DFT results

Q: What does r2SCAN+D3(BJ) give for trigonal PoSbBr [P3m1]?
A: The V/N is 33.8 Å³ per atom.

Q: What does DFT-PBEsol give for Ti3TaCo4 [R-3m]?
A: The V/N is 12.9 Å³ per atom.

Q: What does vdW-DF3-opt2 give for Zr6PdSe2 [P-62m] (at 15 GPa)?
A: The V/N is 18.0 Å³ per atom.

Q: What does BEEF-vdW give for Pt4NiAg [P4/mmm] (spins alternating (001) planes) (remark: doubtful: it includes the strain energy of another functional's geometry)?
A: The relative energy E_rel (FM-initialized state taken as zero) is -8.86 meV per Ni atom.

Q: What does DFT-HSE06 give for CrRuCo4Al2 [R-3m] (remark: doubtful: the cell isn't fully relaxed)?
A: The density of states within about 0.2 eV of the Fermi energy is 0.472 states/eV per atom, the spin polarisation of the electronic states near the Fermi level is -13.52 % and the maximum local spin moment is 3.089 μ_B.

Task: estimate the DFT-PBEsol result for cubic SrSiS3 [Pm-3m].
Answer: V/N 19.7 Å³ per atom

Q: What does PET-OMAD-S (machine-learned potential) give for Ga2Al4AsP5 [P3m1]?
A: The enthalpy of formation is -0.48 eV per atom.

Q: What does MACE-MPA-0 (machine-learned potential) give for UNi4Al [F-43m] (+2% biaxial strain in the (001) plane) (remark: without LO-TO splitting)?
A: The maximum zone-center phonon frequency (no LO-TO splitting) is 327 cm⁻¹.

Q: What does DFT-HSE06 give for monoclinic ZnSiPBi [Cc]?
A: The theoretical smallest direct gap is 1.094 eV and the reciprocal of the direction-averaged inverse hole effective mass is 0.157 m_e.

Task: estimate the r2SCAN+rVV10 result for cubic Mn3Sn [Fm-3m] (-4.5% strain applied along the [001] axis) (remark: not the ground state; doubtful).
Answer: M_orb for the most magnetic atomic species 0.008 μ_B, strain energy per atom 1.142 meV per atom and uniaxial stress (tension positive) -0.847 GPa

Q: What does DFT-PBEsol give for trigonal Ge4Sn2SeTe5 [P3m1]?
A: The enthalpy of formation is -0.18 eV per atom.

Task: estimate the LDA (VWN) result for orthorhombic Au3Ag [Pmm2].
Answer: avg. Fermi velocity v_F 10.64 10⁵ m/s

Task: estimate the PET-OMat-S (machine-learned potential) result for orthorhombic Fe2CoPd [Cmmm] ((001) biaxial strain, ε_∥ = +1.5%, ε_⊥ = 0).
Answer: strain energy per atom 6.695 meV per atom and mean in-plane normal stress in the tension-positive convention 5.407 GPa

Task: estimate the MACE-MPA-0 (machine-learned potential) result for cubic Al3S4 [Fd-3m].
Answer: enthalpy of formation -0.93 eV per atom

Task: estimate the rev-vdW-DF2 result for monoclinic arsenic monosulfide [C2/c] (pressure: 3 GPa).
Answer: V/N 21.6 Å³ per atom
Experimentally, AsS (C2/c) at ambient pressure has a volume of 25.21 Å³/atom (diffraction).

Task: estimate the DFT-PBEsol result for orthorhombic RbLiAuBr4 [Pmmm].
Answer: density of states within about 0.2 eV of the Fermi energy 0.219 states/eV per atom

Q: What does evGW0@r2SCAN give for rhombohedral RbYIn2Cl6 [R3]?
A: The theoretical E_g is 6.18 eV.

Q: What does HSE12 give for rhombohedral La2SnBr2 [R-3m] ((0001) biaxial strain, ε_∥ = +2%, ε_⊥ = 0)?
A: The theoretical smallest direct gap is 1.195 eV.

Task: estimate the DFT-PBEsol result for rhombohedral MgPb4Se5 [R-3m].
Answer: V/N 26.8 Å³ per atom

Task: estimate the SevenNet-l3i5 (machine-learned potential) result for tetragonal Nb2Si3C5 [I-4m2].
Answer: V/N 12.0 Å³ per atom

Task: estimate the DFT-HSE06 result for rhombohedral K2CdSnI6 [R3] (+2% (0001) biaxial strain).
Answer: V/N 43.8 Å³ per atom

Q: What does HSEsol give for trigonal TiMoTaC3 [P3m1] (-3% [0001] uniaxial strain, lateral dimensions fixed)?
A: The density of states within about 0.2 eV of the Fermi energy is 0.256 states/eV per atom.

Q: What does rev-vdW-DF2 give for trigonal ZrAs2O6F2 [P-3m1] (+2.4% strain applied along the [0001] axis)?
A: The V/N is 15.4 Å³ per atom.

Q: What does TASK give for tetragonal ordered Mg0.25Cd0.25Zn0.5S [I-42m] ((001) biaxial strain, ε_∥ = +2.25%, ε_⊥ = 0)?
A: The theoretical E_g is 3.56 eV.

Task: estimate the MACE-MPA-0 (machine-learned potential) result for IrCo2Pd2 [P4/n].
Answer: V/N 13.5 Å³ per atom

Q: What does WC give for CsPtF6 [R-3m] (-3% uniaxial strain along [1-100], other dimensions held) (remark: doubtful: a control may not isolate what it is meant to, or may not be quite as described)?
A: The density of states within about 0.2 eV of the Fermi energy is 1.520 states/eV per atom.

Q: What does DFT-PBEsol give for tetragonal SrCo6As2 [P4/mmm]?
A: The V/N is 14.2 Å³ per atom.

Task: estimate the DFT-r2SCAN result for SnB2VO6 [R-3] (-2.4% uniaxial strain along [0001], other dimensions held).
Answer: magnetic moment per atom 0.10 μB/atom

Task: estimate the DFT (LDA) result for monoclinic Pt2NiAgCo8 [P2/m].
Answer: theoretical E_g 0.00 eV

Q: What does DFT-HSE06 give for tetragonal CuIn3P2Te2 [P-4m2]?
A: The enthalpy of formation is -0.37 eV per atom.

Q: What does MACE-MPA-0 (machine-learned potential) give for LaRuMnSi2 [C2]?
A: The modulus of rigidity (Hill average) is 56.20 GPa, the Young's modulus (Voigt–Reuss–Hill average) is 142.4 GPa, the ω_max(Γ) of the simulation cell is 332.3 cm⁻¹, the energy relative to the I-4m2 ordering is 0.530 meV per atom, the Poisson's ratio ν_H in the Hill approximation is 0.267 and the polycrystalline longitudinal sound velocity is 5.197 km s⁻¹.

Task: estimate the DFT-r2SCAN result for tetragonal Y2Co5As2 [P4/mmm] (in the unit cell of Y2Co5P2) (remark: doubtful).
Answer: M_orb for the most magnetic atomic species 0.036 μ_B